Simulation summary

Calculations on K₄VCl₆ [P4/mnc, no. 128] with r²SCAN+U+rVV10 yield a magnetic moment of 0.00 μB/atom.
With DFT (r2SCAN), we obtain for AgCrZrS₄ [Cm, no. 8] a magnetic moment of 0.00 μB/atom.
Calculations on V₁₂Ga₃Ge [Pmmm, no. 47] with DFT (r2SCAN) yield a magnetic moment of 0.34 μB/atom.
Calculations on V2MoAl [P42/mmc] with DFT (r2SCAN) yield a magnetic moment of 0.23 μB/atom.
Calculations on NaIn₂PaTe₄ [P2/m, no. 10] with r²SCAN+rVV10 yield a magnetic moment of 0.00 μB/atom.
Calculations on SrEu2SbBr3 [P4/mmm] with r²SCAN+rVV10 yield a magnetic moment of 2.00 μB/atom.
With r²SCAN+rVV10, we obtain for Na₂Ca₃PaSe₆ [C2/m, no. 12] a magnetic moment of 0.08 μB/atom.
With r²SCAN+U, we obtain for Sr₃CoRhO₆ [C2/c, no. 15] a magnetic moment of 0.36 μB/atom.
Calculations on LaY₅Al₃ [P6̄2m, no. 189] with DFT (r2SCAN) yield a magnetic moment of 0.21 μB/atom.
Calculations on NaMgCo₂F₈ [Cmmm, no. 65] with r²SCAN+U yield a magnetic moment of 0.00 μB/atom.
Calculations on W₂(HPO₄)₃(PO₄) [P1, no. 1] with r²SCAN+U yield a magnetic moment of 0.12 μB/atom.
Calculations on TiFeAl₂ [F4̄3m, no. 216] with DFT (r2SCAN) yield a magnetic moment of 0.00 μB/atom.
With r²SCAN+U, we obtain for barium cuprate [P3₁21, no. 152] a magnetic moment of 0.25 μB/atom.
Calculations on Hf₃VMn₈ [Cm, no. 8] with DFT (r2SCAN) yield a magnetic moment of 0.37 μB/atom.
With r²SCAN+U, we obtain for Ba₃Hf₂VO₉ [C2/m, no. 12] a magnetic moment of 0.00 μB/atom.
Calculations on PbCrPuO6 [P-31c] with DFT (r2SCAN) yield a magnetic moment of 0.44 μB/atom.
With DFT (r2SCAN), we obtain for La₅Al₂Bi [I4/mcm, no. 140] a magnetic moment of 0.12 μB/atom.
With r²SCAN+U, we obtain for Li₂Ni₂PdO₆ [C2/m, no. 12] a magnetic moment of 0.00 μB/atom.
With r²SCAN+U, we obtain for MgGe₂VO₆ [P2₁/c, no. 14] a magnetic moment of 0.00 μB/atom.
Calculations on antiperovskite Mn3AgN [Pm-3m] with DFT (r2SCAN) yield a magnetic moment of 2.19 μB/atom.
With DFT (r2SCAN), we obtain for MgZrAg₂ [P4/mmm, no. 123] a magnetic moment of 0.21 μB/atom.
With r²SCAN+U+rVV10, we obtain for Rb₂CdVCl₆ [Fm3̄m, no. 225] a magnetic moment of 0.00 μB/atom.
Calculations on CrRu₂Zn [P4/mmm, no. 123] with DFT (r2SCAN) yield a magnetic moment of 0.22 μB/atom.
Calculations on copper selenite [P2₁/m, no. 11] with r²SCAN+U+rVV10 yield a magnetic moment of 0.00 μB/atom. As measured, CuSeO3 (Pnma) has a saturation moment per atom of 0.16 μB (powder, SQUID magnetometry in 1 T).